DFT results

Formula  Space group  System  Theory  Calculated lowest direct bandgap [eV]  experimental value
LiNbO3-type MgSnO$_3$  -  at 5 GPa  DFT (PBEsol)  2.759  -
calomel (HgCl)  -  -  HSE06@PBE  3.848  -
K2PtCl6-type Rb$_2$HfCl$_6$  -  -  HSEsol  5.414  -
ZnSiN$_2$  No. 156  -  hybrid DFT (HSE06)  1.844  -
rocksalt LiBr  No. 225  -  DFT-LDA  5.151  optical gap 7.2 eV (lowest absorption peak)
SiPSe3  P21/c  -  HSE06@PBE  2.127  -
InGa3S4  P3m1  +3% uniaxial strain along [1-100], other dimensions held  PBE+D3(BJ)  0.936  -
Sr$_2$ZnMoO$_6$  No. 225  +1% uniaxial strain along [001]  DFT-LDA  2.224  -
Si$_3$Ge$_2$C$_3$  No. 35  -  mBJ  0.166  -
rutile-type ZnF$_2$  -  +0.8% biaxial strain in the (001) plane  DFT (PBEsol)  3.400  unstrained ZnF2 (P42/mnm): band gap 7.0 eV
Ag$_3$Cl$_2$Br  No. 187  on the lattice of Na3Cl2Br  DFT (PBE)  0.753  -
SbSBr  No. 62  +0.75% biaxial strain in the (001) plane  HSE06@PBE  2.535  unstrained SbSBr (Pnma): optical gap 2.22 eV (optical absorption)
Cs2Pb2Cl3Br3  P-4m2  -  HSE06@PBE  2.194  CsPbBr1.5Cl1.5 (alloy, Pnma): band gap 2.6 eV (diffuse reflectance)
LiLaW$_2$O$_8$  No. 82  -3% biaxial strain in the (001) plane  DFT (PBEsol)  4.103  -
α-Al$_2$O$_3$  No. 167  -  GW (G0W0 from PBEsol)  8.836  band gap 9.0 eV
MgSiN$_2$  No. 156  on the lattice of MgGeN2  HSE03  2.103  MgSiN2 (Pna21): smallest direct gap 6.35 eV (film, optical transmittance)